Computed values

perovskite BaHfS$_{3}$, temperature: 100 by r2SCAN+rVV10 -> lattice thermal conductivity along c at 100 K by the Boltzmann equation in r2SCAN 4.94 W/(m K)
Bi2WO6 (C2/m) by r²SCAN -> formation energy -1.82 eV per atom [lab value: Bi2WO6 (Pca21): formation enthalpy -1441 kJ/mol (oxide-melt solution calorimetry)]
tetragonal Pd4PrSb2 (P42/mnm) by r²SCAN -> formation energy -0.76 eV per atom
MnNi$_{6}$Zn (#225) by r²SCAN -> volume 11.1 Å³ per atom
ScAlCO (#186) by Boltzmann equation in r2SCAN -> share of the lattice thermal conductivity that is tunnelling between modes at 300 K by the Boltzmann equation in r2SCAN 0.59 %, ratio of the best direction's lattice thermal conductivity to the worst's at 300 K by the Boltzmann equation in r2SCAN 1.17, lattice thermal conductivity in its worst direction at 300 K by the Boltzmann equation in r2SCAN 23.79 W/(m K), mean width of the phonons, as a share of their frequency, in r2SCAN at 300 K 0.9 %, mean lattice thermal conductivity in r2SCAN at 300 K 26.4 W/(m K)
TlSbF$_{6}$ (#148) by r2SCAN+rVV10 -> density 5.94 g/cm³, energy above competing phases -166 meV/atom, cohesive energy 3.77 eV/atom
MnBe$_{2}$ (#194) by r²SCAN -> shear modulus 154 GPa, Young's modulus 309 GPa
hübnerite (manganese(II) tungstate) by r2SCAN+U, with HSE06's ε∞ -> highest vibration at Γ, with the longitudinal shift 887 cm⁻¹, largest principal refractive index 2.25
Na2Ga2GeS6 (Fdd2) by at 0 K, r2SCAN -> largest clamped Pockels coefficient r 1.42 pm/V, largest clamped n³r over the permittivity along the field 1.57 pm/V, clamped n³r in the best direction 12.1 pm/V
Pr3Mg2Ga9 (Immm) by r²SCAN -> volume 20.5 Å³ per atom
La$_{7}$Pb$_{3}$O$_{2}$ (#65) by r2SCAN, for the best-conducting or the mean polarisation (remark: above a zero of ε1 at 1.03 eV that is too damped to count) -> energy of the lowest plasmon for the best-conducting or the mean polarisation 8.30 eV
Bi$_{2}$NiMnO$_{6}$ (#15) by r2SCAN+U (remark: without scattering by spins) -> lattice thermal conductivity along a at 300 K by the Boltzmann equation in r2SCAN+U 2.63 W/(m K), lattice thermal conductivity along b at 300 K by the Boltzmann equation in r2SCAN+U 2.47 W/(m K), lattice thermal conductivity along c at 300 K by the Boltzmann equation in r2SCAN+U 2.50 W/(m K), lattice thermal conductivity in its best direction at 300 K by the Boltzmann equation in r2SCAN+U 2.64 W/(m K), mean lattice thermal conductivity with one isotope of each element at 300 K by the Boltzmann equation in r2SCAN+U 2.52 W/(m K)
Cu$_{2}$ZnSnTe$_{2}$Se$_{2}$ (#5) by HSE -> volume 26.1 Å³ per atom
Cu3SbSe4 (I-42m), (102) surface by r²SCAN -> work function 5.26 eV
6H-Ba$_{3}$SrTa$_{2}$O$_{9}$ by HSE -> calculated least direct gap 5.74 eV
Ba5In4Sb6 (Pmmn) by r2SCAN+rVV10 -> density 5.67 g/cm³, energy above competing phases -21 meV/atom, cohesive energy 3.52 eV/atom